Calculated properties

Q: What does GGA-PBEsol give for RbKBr₂F₂ in Cmcm, no. 63?
A: The V/N is 25.0 Å³ per atom.

Task: estimate the r²SCAN+rVV10 result for TiRh₂Al₃ in P4/mmm, no. 123 (+1.5% biaxial strain in the (001) plane).
Answer: V/N 14.3 Å³ per atom

Q: What does GFN1-xTB (tight binding) give for Pb₃ZnSe₂Te₂ in R3m, no. 160?
A: The V/N is 27.0 Å³ per atom.

Q: What does rVV10 give for Bi₃SbSe₄Te₂ in Cm, no. 8?
A: The V/N is 31.5 Å³ per atom.

Q: What does BLYP give for NiAlP in F4̄3m, no. 216?
A: The V/N is 14.5 Å³ per atom.

Q: What does GGA-PBEsol give for Pt3Sn4 in C2/m?
A: The V/N is 20.5 Å³ per atom.

Q: What does HSE give for HfMnAu₄ in C2/m, no. 12?
A: The V/N is 17.9 Å³ per atom.

Q: What does GGA-PBEsol give for WAlO₄ in Cmmm, no. 65 (-4.5% uniaxial strain along [001])?
A: The V/N is 9.7 Å³ per atom.
In experiments on unstrained WAlO4 (C2/m), the volume is 9.78 Å³/atom (diffraction).